Zn2PtO4 (space group Cmmm) | OFR2 | volume: 11.4 Å³/atom
tetragonal ZnIn$_{2}$ZrN$_{4}$ (space group I-4) | r2SCAN | lowest optical phonon at the zone centre (negative if imaginary): 131.9 cm⁻¹
tetragonal ScHfIr$_{2}$ (space group I4/mmm) | PET-OMat-S (machine-learned potential) (remark: without LO-TO splitting) | highest zone-center phonon frequency: 260 cm-1
ScNiSi (space group P-62m) | PBEsol | lowest optical phonon at the zone centre (negative if imaginary): 178.0 cm⁻¹ | resistivity from phonons at 300 K (in the basal plane): 31.07 μΩ cm | resistivity from phonons at 300 K (along c): 19.08 μΩ cm | electron-phonon coupling constant λ: 0.233 | electrons' mean free path at 300 K: 8.954 nm
cubic CaZn$_{3}$Se$_{4}$ (space group P-43m) | PET-MAD-S 1.6 (machine-learned potential) | volume: 25.6 Å³/atom
tetragonal CaMg$_{2}$NAs (space group P4/mmm) | PET-OMat-S+D3(BJ) (machine-learned potential) (remark: without LO-TO splitting) | highest zone-center phonon frequency: 535 cm-1
L12 VIr$_{3}$ | PBEsol | volume: 13.7 Å³/atom; vs experiment: volume = 13.85 Å³/atom (diffraction)
cubic Ca$_{4}$Cu (space group Pm-3m) | MACE-MPA-0 (machine-learned potential) | formation energy: -0.01 eV/atom